First-principles data

PBEsol gives neutral interstitial H in NiAs-type AlP (48-atom cell, P-rich) a defect formation energy of 0.74 eV.
r²SCAN gives In-site Si in TlSe-type In₀.₅Ga₀.₅Te (1 in 8) (remark: doubtful: the cell's symmetry or starting geometry may have kept it from a lower structure) a mean distance from the doped site to its 10 nearest neighbours of 3.435 Å and a change in volume per atom of -1.890 %.
HSE12s gives the (112̄0) face of trigonal BeZn₂Se₂Te [No. 156] (9.9 Å film) an electron affinity of 3.24 eV.
PBEsol gives In substituting for Zn in UNi4Zn [F-43m] (1 in 4) a substitution energy of 0.28 eV.
r²SCAN gives monoclinic Y₂C₃N₆ [No. 12] a shear modulus (Hill average) of 46.65 GPa, a Young's modulus (Hill average) of 122.6 GPa, a Poisson's ratio (Hill average) of 0.314, a longitudinal speed of sound in a polycrystal of 6.981 km/s, a transverse speed of sound in a polycrystal of 3.636 km/s and an elastic Debye temperature of 518.6 K.
r²SCAN+rVV10 predicts that trigonal PdNi₃In₆ [No. 156] has a calculated band gap of 0.00 eV.
vdW-DF3-opt1 gives Ti-site Hf in rhombohedral Ti₂Nb₂C₃N [No. 166] (1 in 8) a density of states within about 0.4 eV of the Fermi level of 0.346 states/eV per atom.
r²SCAN gives Zn-site In (site 3 of 6) in trigonal Mg₂Zn₆S₇Se [No. 156] (1 in 18) a lattice constant a of 3.894 Å, a lattice constant c of 25.68 Å, a mean distance from the doped site to its 4 nearest neighbours of 2.668 Å and a change in volume per atom of 1.731 %.
MS0 predicts that the (100) face of tetragonal BaMgGaSn₂ [No. 119] (7.0 Å film) (remark: doubtful: it includes the strain energy of another functional's geometry) has a surface energy of 0.65 J/m2.
r²SCAN predicts that the (10-10) surface of Cu2FeAlO4 [P-3m1] (9.8 Å film) has a mean distance to the nearest neighbour of 1.852 Å, a distance between the film's outermost nuclei of 9.506 Å and a shortest distance between two atoms of 1.817 Å.
PBEsol gives monoclinic Ba₂GeO₂S₂ [No. 11] a calculated smallest direct gap of 2.677 eV.
HSE12 gives orthorhombic TiTaNi₂Si₄ [No. 25] a volume of 13.2 Å³/atom.
Measurements on CoSi (P213) find a work function of 4.87 eV (polycrystal). rMS-RPBEl predicts that the (100) face of orthorhombic CoSi [No. 62] (10.6 Å film) has a work function of 4.86 eV.
HSE06 predicts that O-site S in 3R-CuInO₂ (1 in 14) has a calculated widest gap near the Fermi level of 1.746 eV and a calculated gap between filled and empty levels of 1.746 eV.
SCAN+rVV10 gives tetragonal ordered MgS₀.₅Te₀.₅ [No. 122] an energy of formation of -1.30 eV/atom.
r²SCAN gives tetragonal Sn₂GeC [No. 115] a density of 6.108 g/cm³, a mean distance to the nearest neighbour of 2.363 Å, a mean distance from C to its 4 nearest neighbours of 2.296 Å and a mean distance from Ge to its 4 nearest neighbours of 2.564 Å.
r²SCAN+D3(BJ) gives Cu-site Ag in monoclinic RbK₃Cu₂As₂ [No. 6] (1 in 8) a calculated widest gap near the Fermi level of 1.318 eV and a calculated gap between filled and empty levels of 1.318 eV.
HSE06 gives the (110) face of pyrite-type ZnO₂ (3.4 Å film) an electron affinity of 3.66 eV.
r²SCAN+rVV10 predicts that Ca-site Rh in scheelite-type CaMoO₄ (1 in 8) has a net spin moment of the cell of 3 μB and a largest spin moment on one atom of 2.347 μB.
WC predicts that the (110) surface of Ca2RuRhO6 [C2/m] (11.9 Å film) (remark: doubtful) has a work function of 4.62 eV.
In the lab, undoped Rb3NaMo2O8 (P-3m1) shows an optical gap of 4.84 eV (UV-vis-NIR diffuse reflectance edge). DD-PBE0 predicts that Mo-site W in trigonal Rb₃NaMo₂O₈ [No. 164] (1 in 6) has a calculated widest gap near the Fermi level of 8.107 eV and a calculated gap between filled and empty levels of 8.107 eV.
r²SCAN+rVV10 predicts that tetragonal Ni₄Al [No. 87] has a volume of 10.8 Å³/atom.
r²SCAN predicts that a neutral Fe-on-Co antisite in Hf2FeIr2CoGa2 [P-4m2] (32-atom cell, from the pure elements) (remark: doubtful) has a defect formation energy of 0.75 eV.
PBEsol gives Zn substituting for Cu in BaCu2Al3 [Cmcm] (1 in 8) a substitution energy of 0.30 eV.
PBEsol gives the (100) surface of YFe4Si2 [P42/mnm] (3.5 Å film) (remark: doubtful) a spin polarisation near the Fermi level of -3.12 %.
r²SCAN gives the (100) face of tetragonal CaMgSb [No. 139] (6.6 Å film) a mean distance to the nearest neighbour of 3.095 Å, a distance between the film's outermost nuclei of 4.963 Å and a shortest distance between two atoms of 3.005 Å.
r²SCAN predicts that a (0001) film of Sc2Ni6Si (about 11 Å thick (on the ordered crystal's own axes), with Fe for the outermost Ni) has a density of states within about 0.2 eV of the Fermi level of 0.613 states/eV per atom, a spin polarisation near the Fermi level of -24.05 % and a largest spin moment on one atom of 2.826 μB.
r²SCAN gives BaSr2AlO [P4/mmm] (remark: doubtful: the cell and its end members may not have kept one structure) an energy of mixing from Ba3AlO and Sr3AlO in the Pm-3m structure of 17.13 meV/atom.
PBEsol gives a neutral Zn vacancy in Rh3Zn [I4/mmm] (32-atom cell) a density of states within about 0.4 eV of the Fermi level of 0.958 states/eV per atom.
HSE06 gives tetragonal LaVO₄ [No. 125] an energy of formation of -3.07 eV/atom.
PET-OMat-S (machine-learned potential) predicts that monoclinic Hf₄Ta₄Ga₃Si [No. 3] has a volume of 18.1 Å³/atom.
r²SCAN+SOC predicts that monoclinic Nb₂Mo₄IrRh [No. 6] has a density of states within about 0.4 eV of the Fermi level of 0.992 states/eV per atom.